tetragonal Ni$_{3}$La$_{4}$O$_{10}$, +1.6% biaxial strain in (001), no Poisson relaxation | PBEsol | mean distance to the nearest neighbour 2.081 Å | shortest distance from La to its first shell of neighbours 2.391 Å | longest distance from La to its first shell of neighbours 2.782 Å
hexagonal vanadium technetium phosphide V$_{9}$Tc$_{4}$P [P6$_{3}$/mmc, no. 194] | PBE | net magnetic moment 0.00 μB per atom
Li4GeO4 [Cmcm] | MACE-MPA-0 (machine-learned potential) | formation energy -2.11 eV per atom
ferroelectric NbLiO$_{3}$ [R3c, no. 161], uniaxial [11$\bar{2}$0] strain of -2% | PBEsol | hole mass (harmonic mean over directions) 1.808 m_e | energy relative to the unstrained cell 2.335 meV/atom | uniaxial stress, positive in tension -3.442 GPa
orthorhombic Si$_{2}$CSn [Pmm2, no. 25] | PBE | volume 17.7 Å³ per atom
cubic ZrO2 [Fm-3m] | MACE-MPA-0 (machine-learned potential) | volume 11.4 Å³ per atom [measured: volume 10.99 Å³/atom (diffraction)]
trigonal BiSb$_{5}$S$_{6}$ [P3m1, no. 156] | PBE+D3(BJ) | volume 24.9 Å³ per atom
GeSi3 [R3m] | PBEsol | volume 20.6 Å³ per atom